Computed values

compound, symmetry, system, theory, remark, result, experiment
rhombohedral CrSiTe3, R-3, "+2.4% uniaxial strain along [1-100], other dimensions held", HSE06+D3(BJ), -, computed band gap E_g 0.82 eV, "unstrained CrSiTe3 (layered rhombohedral R-3): band gap = 0.4 eV (single crystal, 300 K, UV-visible absorption)"
monoclinic lithium scandium iodide LiScI4, P2/m, -, evGW@r²SCAN, -, computed band gap E_g 4.66 eV, -
tetragonal O, P4_2/mnm, at 3 GPa, r²SCAN+D3(BJ), doubtful: two programs disagree under rVV10, atomic volume 13.6 A^3/atom, -
MgAg2SiS4, I-42m, -, r²SCAN, -, static dielectric constant ε_0 7.7, -
rhombohedral La-Rh-Pt compound La2Rh3Pt, R-3m, -, HSE, -, computed band gap E_g 0.00 eV, -
hexagonal titanium tantalum indium carbide TiTaInC, P-6m2, -, PET-OMAD-S (machine-learned potential), -, frequency of the lowest Γ-point optical mode (negative values denote imaginary frequencies) 58.29 cm-1, -
δ-AuSn, P6_3/mmc, -0.5% uniaxial strain along [11-20], PET-OMat-S (machine-learned potential), -, frequency of the lowest Γ-point optical mode (negative values denote imaginary frequencies) 43.65 cm-1, -
hexagonal gold copper gallium oxide AuCuGa2O4, P-6m2, -, GGA-PBEsol, -, G_VRH 60.60 GPa; E_VRH 162.7 GPa; elastic modulus C11 250.3 GPa; elastic modulus C12 95.46 GPa; elastic modulus C13 111.1 GPa, -